Within PBEsol, In_{Ti} in tetragonal zirconium titanate (ZrTiO4) [I-4m2] (substitution level 1/5) is found to have a total magnetization of the cell of 1 μB and a largest atomic spin magnetic moment of 0.183 μB. The (11-20) facet of rhombohedral InGaAsSb [R3m] (t_film = 6.6 Å) was studied in PBEsol, where its IP equals 4.71 eV. A slab model of the (001) surface of nickel monosilicide (NiSi) (thickness of about 9 Å, with substitution of the outermost Ni by Fe) was studied in r2SCAN, where its DOS within ~0.2 eV of EF equals 0.383 states/eV per atom, its spin polarization around the Fermi energy equals -6.59 % and its largest atomic spin magnetic moment equals 1.583 μB. Within PBE, the (110) facet of rocksalt strontium telluride (t_film = 9.5 Å) is found to have an IP of 4.28 eV. Within PBE, Pb substituting for Al (site 3 of 3) in Al5PAs4 [I-4m2] (1 in 25) (remark: doubtful: the moment doesn't fit the electron count, so bands are partly filled on this k-mesh) is found to have a calculated width of the largest electronic gap close to EF of 1.202 eV and a calculated energy of the lowest unoccupied state relative to the highest occupied state of 0.000 eV. The (11-20) surface of RhF3 [R-3c] (4.9 Å film) was studied in PBEsol, where its IP equals 7.02 eV. Within vdW-DF-cx, a nanosheet of monoclinic WNbS4 [Cm] (thickness 1 layer) is found to have a workfunction of 5.85 eV. Within PBEsol, orthorhombic Al3CoTi2 [Pmm2] is found to have an E_f of -0.39 eV atom⁻¹. Within PBEsol, neutral V_{Al} in monoclinic AlGaAs2 [P2/m] (32-atom cell, chemical potentials of the pure elements) is found to have a defect formation enthalpy ΔHf of 2.24 eV. HfWSn2Si4O16 [P-4m2] was studied in SCAN (remark: doubtful: it includes the strain energy of another functional's geometry), where its E_f equals -2.58 eV atom⁻¹. diamond-cubic Ge [Fd-3m] was studied in PBEsol, where its DOS within ~0.4 eV of EF equals 0.038 states/eV per atom, its isotropic shear modulus μ (Hill approximation) equals 48.16 GPa, its Hill Young's modulus EH equals 116.9 GPa, its C11 equals 115.9 GPa, its C12 equals 43.94 GPa and its C44 equals 58.55 GPa. Experimentally, it has a shear modulus of 52 GPa (300 K, sqrt(C44(C11-C12)/2) from single-crystal constants), a Young's modulus of 138 GPa, a C11 of 124 GPa (diamond, 298 K, ultrasound), a C12 of 48.8 GPa (diamond structure, elastic wave velocity) and a C44 of 67.1 GPa (diamond structure). orthorhombic Al4ZnAg2Pd [Amm2] was studied in PET-OMAD-S (machine-learned potential), where its mean atomic volume equals 15.6 A^3/atom. A nanosheet of trigonal ZrHf2S6 [P-31m] (thickness 1 layer) was studied in HSE06@PBE, where its electron affinity (EA) equals 4.80 eV. The (001) surface of FeSi-type RuSi [P213] (16.6 Å film) was studied in PBE, where its workfunction equals 4.69 eV. Within HSE06, MgZn3O4 [P3m1] is found to have a calculated width of the largest electronic gap close to EF of 2.934 eV and a calculated energy of the lowest unoccupied state relative to the highest occupied state of 2.934 eV. Experiment gives Mg0.25Zn0.75O (alloy, wurtzite, P63mc) a band gap of 3.8 eV (film, 300 K, optical absorption). Within MACE-MPA-0 (machine-learned potential), PbSnSe2 [R-3m] is found to have a mean atomic volume of 29.0 A^3/atom. Within rVV10, Hf3NbN4 [C2/m] (remark: doubtful: it includes the strain energy of another functional's geometry) is found to have an E_f of -1.60 eV atom⁻¹. Within PBE, Ag_{Ru} (8-fold site) in monoclinic Ga4Ru3 [C2/m] (16.7% Ag-doped, under -0.5% (100) epitaxial strain) is found to have a DOS within ~0.4 eV of EF of 0.647 states/eV per atom. Cd_{Pd} (14-fold site) in tetragonal Pd2WTiSi4 [P4/mmm] (substitution level 1/8) was studied in PET-OMAD-S (machine-learned potential), where its energy of substitution equals 2.02 eV. The (110) facet of tetragonal Al2AgCo [P4/mmm] (t_film = 6.0 Å) was studied in LDA (remark: doubtful: it includes the strain energy of another functional's geometry), where its surface energy σ equals 1.91 J/m^2. Within optB88-vdW, a nanosheet of tetragonal iron telluride (thickness 1 layer) is found to have a workfunction of 4.28 eV. Experiment gives FeTe (P4/nmm) a work function of 4.43 eV (film, 10 layers, (001) face, UPS). Al_{Zn} (site 4 of 4) in monoclinic Zn5Mg3O8 [Cm] (substitution level 1/10) was studied in r2SCAN, where its a-axis length equals 10.34 Å, its lattice constant b equals 6.503 Å, its unit cell dimension c equals 5.626 Å, its mean dopant–neighbour distance over the 4 closest atoms equals 1.796 Å and its volume change per atom equals 0.073 %. Within PET-OMAD-S (machine-learned potential), monoclinic Bi3SbS2Se4 [Cm] (remark: doubtful: it includes the strain energy of another functional's geometry) is found to have an E_f of -0.35 eV atom⁻¹. Within PBEsol, SnGe3 [R3m] is found to have a DOS within ~0.2 eV of EF of 0.066 states/eV per atom.